First-principles data

Crystal  Symmetry  System  Theory  Remark  Average volume per atom [Å³/atom]  experiment
monoclinic ordered Hf$_{0.5}$Zr$_{0.25}$Ti$_{0.25}$N  C2/m, #12  biaxially strained by -1.5% in the (100) plane  GGA-PBEsol  -  10.8  -
Hg2InAlCl4  Cm  -  AM05  doubtful: it relaxed to a cell whose proportions differ from the given one's by over 8%  27.7  -
triclinic Ag$_5$Al$_4$  P-1, #2  under uniaxial strain of -0.75% in the [001] direction  GGA-PBEsol  -  16.1  -
hexagonal BaIr$_2$In$_9$  P6/mmm, #191  -  r2SCAN meta-GGA  -  24.9  volume = 24.16 Å³/atom (293 K, diffraction)